First-principles data

Formula; Symmetry; Case; experiment; Functional; V/N [Å³ per atom]
cristobalite-type BPO4; I-4; -; volume 10.38 Å³/atom (diffraction); r2SCAN; 10.5
Co2Mn0.25V0.75Al; Fm-3m; random alloy; -; r2SCAN; 11.6
InCrF3; C2/m; -; -; r2SCAN+U+rVV10; 15.3
CaMo0.5Se0.5O4; I41/a; random alloy; -; r2SCAN; 12.7
DySe; Fm-3m; -; -; r2SCAN; 23.5
Sc0.25Mg0.75Ni2Sn; Fm-3m; random alloy; -; r2SCAN; 14.5
Cr2P; P-62m; -; Cr2P (Imm2): volume 12.10 Å³/atom (diffraction); r2SCAN; 13.2
spinel ZnGa2O4; -; -; -; r2SCAN; 10.3